According to r²SCAN, Sc₂Mg₂Ag [I4/mmm, no. 139] has an electrical resistivity along the a axis at 300 K of 27 micro-ohm cm and a ρ_c(300 K) of 44 micro-ohm cm.
At the PBEsol + SOC level, Zr5GeSb3 [P63/mcm] shows an electrical resistivity along the a axis at 300 K of 79 micro-ohm cm and a ρ_c(300 K) of 44 micro-ohm cm.
At the r²SCAN level, Pd₅InSe [P4/mmm, no. 123] shows an electrical resistivity along the a axis at 300 K of 36 micro-ohm cm and a ρ_c(300 K) of 26 micro-ohm cm.
At the r²SCAN level, TiS [P63/mmc] shows an electrical resistivity along the a axis at 300 K of 54 micro-ohm cm and a ρ_c(300 K) of 46 micro-ohm cm.
According to r²SCAN, NbPdSi [Pnma, no. 62] has an electrical resistivity along the a axis at 300 K of 78 micro-ohm cm, a 300 K resistivity in the b direction of 83 micro-ohm cm and a ρ_c(300 K) of 70 micro-ohm cm.
According to GGA-PBEsol, Sr5Rh14B10 [Fmmm] has an electrical resistivity along the a axis at 300 K of 17 micro-ohm cm, a 300 K resistivity in the b direction of 22 micro-ohm cm and a ρ_c(300 K) of 34 micro-ohm cm.
According to r²SCAN, Y₂Ni₂In [Cmmm, no. 65] has an electrical resistivity along the a axis at 300 K of 12 micro-ohm cm, a 300 K resistivity in the b direction of 43 micro-ohm cm and a ρ_c(300 K) of 16 micro-ohm cm.
According to PBEsol + SOC, BaIrCuAl5 [Imm2] has an electrical resistivity along the a axis at 300 K of 12 micro-ohm cm, a 300 K resistivity in the b direction of 29 micro-ohm cm and a ρ_c(300 K) of 24 micro-ohm cm.
According to r²SCAN, Ba₄PdZn₃ [Pmm2, no. 25] has an electrical resistivity along the a axis at 300 K of 92 micro-ohm cm, a 300 K resistivity in the b direction of 100 micro-ohm cm and a ρ_c(300 K) of 400 micro-ohm cm.
At the r²SCAN level, LuPtIn [P6̄2m, no. 189] shows an electrical resistivity along the a axis at 300 K of 54 micro-ohm cm and a ρ_c(300 K) of 21 micro-ohm cm.
At the r²SCAN level, Zr₂CSb [P6₃/mmc, no. 194] shows an electrical resistivity along the a axis at 300 K of 25 micro-ohm cm and a ρ_c(300 K) of 35 micro-ohm cm.
According to r²SCAN, ordered Zr₀.₅Ti₀.₅N [R3̄m, no. 166] has an electrical resistivity along the a axis at 300 K of 20 micro-ohm cm and a ρ_c(300 K) of 19 micro-ohm cm.
According to r²SCAN, Nb₅Si₃B [P6₃/mcm, no. 193] has an electrical resistivity along the a axis at 300 K of 42 micro-ohm cm and a ρ_c(300 K) of 35 micro-ohm cm.
According to r²SCAN, SrAuSi₃ [I4mm, no. 107] has an electrical resistivity along the a axis at 300 K of 17 micro-ohm cm and a ρ_c(300 K) of 78 micro-ohm cm.
At the r²SCAN level, CaSn [Cmcm] shows an electrical resistivity along the a axis at 300 K of 33 micro-ohm cm, a 300 K resistivity in the b direction of 66 micro-ohm cm and a ρ_c(300 K) of 33 micro-ohm cm.
At the r²SCAN level, CaRu₂SiP [I4mm, no. 107] shows an electrical resistivity along the a axis at 300 K of 29 micro-ohm cm and a ρ_c(300 K) of 24 micro-ohm cm.
At the r²SCAN level, HfZrC2 [P4/mmm] shows an electrical resistivity along the a axis at 300 K of 17 micro-ohm cm and a ρ_c(300 K) of 16 micro-ohm cm.
At the r²SCAN level, Zr₂AlC [R3̄m, no. 166] shows an electrical resistivity along the a axis at 300 K of 18 micro-ohm cm and a ρ_c(300 K) of 80 micro-ohm cm.
According to r²SCAN, ScTeS [Cmcm, no. 63] has an electrical resistivity along the a axis at 300 K of 190 micro-ohm cm, a 300 K resistivity in the b direction of 160 micro-ohm cm and a ρ_c(300 K) of 14 micro-ohm cm.
At the r²SCAN level, MgTiRh [P4/nmm, no. 129] shows an electrical resistivity along the a axis at 300 K of 21 micro-ohm cm and a ρ_c(300 K) of 52 micro-ohm cm.
At the PBEsol + SOC level, ordered W₀.₂₅Mo₀.₇₅ [R3̄m, no. 166] shows an electrical resistivity along the a axis at 300 K of 5.7 micro-ohm cm and a ρ_c(300 K) of 5.6 micro-ohm cm.
According to r²SCAN, C11b tungsten silicide has an electrical resistivity along the a axis at 300 K of 12 micro-ohm cm and a ρ_c(300 K) of 8.2 micro-ohm cm. In the lab, it shows a resistivity of 14.3 μΩ cm (alpha, tetragonal MoSi2-type, single crystal, in the basal plane, 300 K, four-probe resistivity) and a resistivity of 11.2 μΩ cm (alpha, tetragonal MoSi2-type, single crystal, along c, 300 K, four-probe resistivity).
According to PBEsol + SOC, ThPtGa [P-62m] has an electrical resistivity along the a axis at 300 K of 50 micro-ohm cm and a ρ_c(300 K) of 28 micro-ohm cm.
At the r²SCAN level, YHf₂N₃ [P3̄m1, no. 164] shows an electrical resistivity along the a axis at 300 K of 15 micro-ohm cm and a ρ_c(300 K) of 15 micro-ohm cm.
At the GGA-PBEsol level, EuCu₅ [P6/mmm, no. 191] shows an electrical resistivity along the a axis at 300 K of 18 micro-ohm cm and a ρ_c(300 K) of 6.6 micro-ohm cm. When EuCu5 (P6/mmm) is measured, the resistivity is 10 μΩ cm (single crystal, along c, 295 K, current along [0001]).
According to PBEsol + SOC, MoPt [Pmma] has an electrical resistivity along the a axis at 300 K of 20 micro-ohm cm, a 300 K resistivity in the b direction of 18 micro-ohm cm and a ρ_c(300 K) of 44 micro-ohm cm.
According to r²SCAN, SrAuAl6 [P4/mmm] has an electrical resistivity along the a axis at 300 K of 13 micro-ohm cm and a ρ_c(300 K) of 20 micro-ohm cm.
According to r²SCAN, HoTe3 [Cmcm] has an electrical resistivity along the a axis at 300 K of 21 micro-ohm cm, a 300 K resistivity in the b direction of 4100 micro-ohm cm and a ρ_c(300 K) of 19 micro-ohm cm.
According to r²SCAN, Y₂AgAu₃Al₄ [P4̄m2, no. 115] has an electrical resistivity along the a axis at 300 K of 15 micro-ohm cm and a ρ_c(300 K) of 24 micro-ohm cm.
According to PBEsol + SOC, Sc2PtAuGe2 [P3m1] has an electrical resistivity along the a axis at 300 K of 24 micro-ohm cm and a ρ_c(300 K) of 41 micro-ohm cm.
At the r²SCAN level, TiSi [Cmcm] shows an electrical resistivity along the a axis at 300 K of 17 micro-ohm cm, a 300 K resistivity in the b direction of 19 micro-ohm cm and a ρ_c(300 K) of 15 micro-ohm cm. When TiSi (Pnma) is measured, the resistivity is 63 μΩ cm (298 K). When TiSi (orthorhombic, Pnma) is measured, the resistivity is 63 μΩ cm.
According to PBEsol + SOC, ZrIrSi [Pnma, no. 62] has an electrical resistivity along the a axis at 300 K of 120 micro-ohm cm, a 300 K resistivity in the b direction of 94 micro-ohm cm and a ρ_c(300 K) of 70 micro-ohm cm.